Computed values

| compound | symmetry | system | method | remark | result | experiment |
|---|---|---|---|---|---|---|
| KFeTe2 | No. 15 | biaxially strained by +1.5% in the (010) plane | HSE06 hybrid DFT | doubtful: it includes the strain energy of another functional's geometry | energy relative to the unstrained cell -5.032 meV/atom | - |
| CaCu5-type YNi5 | - | (0001) in-plane biaxial strain of +3%, no out-of-plane cell relaxation | DFT (PBEsol) | - | density of states within about 0.2 eV of the Fermi level 1.092 states/eV per atom; spin polarisation near the Fermi level -28.52 %; largest spin moment on one atom 0.351 μB; energy relative to the unstrained cell 25.15 meV/atom; mean in-plane stress, positive in tension 9.874 GPa | - |
| Sc3PbC | Pm-3m | -0.75% biaxial strain in the (001) plane | DFT (PBE) | - | density 6.275 g/cm³; mean distance to the nearest neighbour 2.455 Å; shortest distance from Sc to its first shell of neighbours 2.263 Å; longest distance from Sc to its first shell of neighbours 2.287 Å; strain normal to the (001) plane 0.296 % | - |
| SnGe2O6 | No. 5 | - | DFT (PBE) | - | mean electron mass 0.41 electron masses | - |
| type-VIII clathrate Si | - | 1 GPa | PET-OMAD-S (machine-learned potential) | - | volume 22 Å³ per atom | Si (Fd-3m) at ambient pressure: volume 20.02 Å³/atom (300 K, diffraction) |
| V2H | C2/m | -3% biaxial strain in the (001) plane | DFT (PBE) | - | lattice constant a 4.309 Å; lattice constant b 2.867 Å; lattice constant c 4.604 Å; density 6.051 g/cm³; mean distance to the nearest neighbour 1.799 Å; shortest distance from H to its first shell of neighbours 1.799 Å | V2H (C2/m): a = 4.457, b = 3.002, c = 4.476 Å (powder, 300 K, on the paper's own axes) |
| Mn3Ni9Ga4 | No. 123 | biaxially strained by +1.6% in the (001) plane | PET-OMat-S (machine-learned potential) | - | volume 12 Å³ per atom | - |
| In2GaAlS6 | P-6m2 | - | DFT (PBE) | - | density 4.012 g/cm³; mean distance to the nearest neighbour 2.461 Å; lattice constant a 4.000 Å; lattice constant c 15.50 Å; mean distance from the S site to its first shell of neighbours 2.498 Å | - |
| AgAuF4 | No. 140 | biaxially strained by +1% in the (001) plane | vdW-DF-cx | - | energy relative to the unstrained cell 0.453 meV/atom; mean in-plane stress, positive in tension 0.463 GPa | - |
| IrCuAl | No. 216 | - | DFT-LDA | - | density of states within about 0.2 eV of the Fermi level 0.445 states/eV per atom; mean Fermi velocity 4.965 10⁵ m/s | - |
| SnPbSSe | No. 156 | - | rev-vdW-DF2 | - | energy of formation -0.4 eV per atom | - |
| Cu2CdSnO4 | No. 12 | biaxially strained by -1% in the (001) plane | DFT (PBEsol) | - | volume 14 Å³ per atom | - |
| CuNbO3 | R-3c | - | GLLB-SC | - | computed smallest direct gap 1.930 eV | CuNbO3 (C2/m): smallest direct gap 2.09 eV (powder, diffuse reflectance) |
| LiDy4MnCd2 | No. 166 | - | DFT (PBE) | - | density of states within about 0.2 eV of the Fermi level 7.946 states/eV per atom; spin polarisation near the Fermi level -91.97 %; largest spin moment on one atom 4.649 μB | - |
| KNbO3 | P4mm | -2.25% uniaxial strain along [110], other dimensions held | DFT (PBEsol) | without LO-TO splitting | top optical phonon 604 cm⁻¹ | unstrained KNbO3 (orthorhombic perovskite, Amm2): highest zone-centre phonon 602 cm⁻¹ (ceramic, 300 K, Raman scattering) |
| klockmannite CuSe | No. 194 | - | DFT (PBE) | - | volume 20 Å³ per atom | volume 19.31 Å³/atom (diffraction) |